{"compound": "MgBe2F6", "space_group": "P1", "method": "r2SCAN meta-GGA", "formation energy from the elements [eV/atom]": -3.56}
{"compound": "LiBF4", "space_group": "I-4", "method": "r²SCAN+rVV10", "formation energy from the elements [eV/atom]": -3.17, "experiment": "LiBF4 (P3121): formation enthalpy = -1839 kJ/mol (298 K, reaction calorimetry)"}